First-principles data

rev-vdW-DF2 gives a 2D slab of HfSSe (Cm) (N = 2 layers) an electron affinity χ of 5.28 eV.
rev-vdW-DF2 predicts that the (11$\bar{2}$0) face of ordered In$_{0.5}$Al$_{0.5}$P$_{0.5}$As$_{0.5}$ (P3m1) (4.1 Å slab) (remark: doubtful: it includes the strain energy of another functional's geometry) has a γ$_{surf}$ of 0.57 J m⁻².
GGA-PBEsol gives the (10$\bar{1}$0) face of 2H-aluminum phosphide (10.0 Å slab) a γ$_{surf}$ of 0.87 J m⁻².
PET-OMAD-S (machine-learned potential) gives CuZnAl$_{4}$ (I422) an elastic modulus C$_{44}$ of 31.87 GPa.
r2SCAN+D3(BJ) predicts that a neutral N monovacancy (VN) (site 2 of 3) in AlB$_{5}$N$_{3}$P$_{3}$ (Cm) (36-atom supercell) has a total spin moment m$_{s}$ of the cell of 1 μB and a maximum local spin moment of 0.127 μB.
PBE+D3(BJ) predicts that ZnCdIn4O8 (F-43m) (remark: doubtful: it includes the strain energy of another functional's geometry) has a mixing energy relative to CdIn$_{2}$O$_{4}$ and ZnIn$_{2}$O$_{4}$ in the Fd$\bar{3}$m structure of 10.11 meV atom⁻¹.
HSE06@PBE gives a 2D slab of MoSeTe (P6$_{3}$mc) (1 ML) (remark: doubtful) an electron affinity χ of 3.83 eV.
GGA-PBEsol predicts that Al-site Si (SiAl) in lead aluminate (PbAl$_{2}$O$_{4}$) (Ama2) (site fraction 1/12) has a substitution energy of 1.63 eV.
GGA-PBE predicts that InGaO3 (R32) has a unit-cell parameter a of 5.345 Å and a cell parameter along the c axis of 14.12 Å.
GGA-PBE predicts that GaAlO$_{3}$ (Cm) has an average volume per atom of 10.3 A^3/atom.
r2SCAN+D3(BJ) predicts that a sheet of InTe (R3m) (3 layers) (remark: doubtful) has an ionization potential of 5.16 eV.
r²SCAN predicts that CuIn$_{5}$Se$_{8}$ (F$\bar{4}$3m) has a unit-cell parameter a of 11.27 Å.
GGA-PBE gives the (11-20) surface of WMoN2 (P3m1) (4.4 Å film) (remark: doubtful: it includes the strain energy of another functional's geometry) a γ$_{surf}$ of 1.40 J m⁻².
rev-vdW-DF2 gives a 2D slab of MoVTe$_{4}$ (Pmma) (N = 2 layers) a density of electronic states g(E) within roughly 0.2 eV on either side of the Fermi level of 0.665 states/eV per atom.
WC predicts that the (100) face of ordered Zr$_{0.5}$Ti$_{0.5}$O$_{2}$ (C2/m) (12.1 Å slab) has an ionization potential of 7.36 eV.
WC predicts that the (110) surface of TiNbCu2 (P4mm) (8.8 Å film) has a density of electronic states g(E) within roughly 0.2 eV on either side of the Fermi level of 0.940 states/eV per atom.
PBE0@PBE gives a sheet of Bi2Te2S (R-3m) (2 layers) a computed lowest direct bandgap of 1.412 eV. When bulk Bi2Te2S (R-3m) is measured, the band gap is 0.22 eV (polycrystal, from the Seebeck coefficient against temperature).
GGA-PBE gives ScTaGe$_{4}$ (F222) a density of electronic states g(E) within roughly 0.2 eV on either side of the Fermi level of 0.368 states/eV per atom.
DFT-LDA predicts that the (110) face of chalcopyrite silver aluminum selenide (6.3 Å slab) has an electron affinity χ of 4.65 eV.
SevenNet-0 (machine-learned potential) gives the (110) face of Hf$_{2}$ZrCN$_{2}$ (I4mm) (6.8 Å slab) a γ$_{surf}$ of 1.42 J m⁻².
GGA-PBEsol gives the (10$\bar{1}$0) face of W$_{2}$Ta (P$\bar{3}$m1) (3.9 Å slab) (remark: doubtful: it includes the strain energy of another functional's geometry) a γ$_{surf}$ of 3.58 J m⁻².
GGA-PBE predicts that a neutral Cu monovacancy (VCu) in copper thiochromite (CuCr$_{2}$S$_{4}$) (I4$_{1}$/amd) (28-atom supercell) has a density of electronic states g(E) within roughly 0.4 eV on either side of the Fermi level of 0.450 states/eV per atom, a spin polarization around the Fermi energy of 79.92 %, a total spin moment m$_{s}$ of the cell of 19.18 μB and a maximum local spin moment of 2.467 μB.
HSE06+D3(BJ) gives the (100) surface of Nb2S5 (C2) (15.6 Å film) an electron affinity χ of 5.61 eV.
GGA-PBE gives a neutral Zn monovacancy (VZn) in zinc oxide (ZnO) (P4$_{2}$/mnm) (supercell size: 32 atoms, chemical potential limit: Zn-rich) a defect formation energy of 5.16 eV.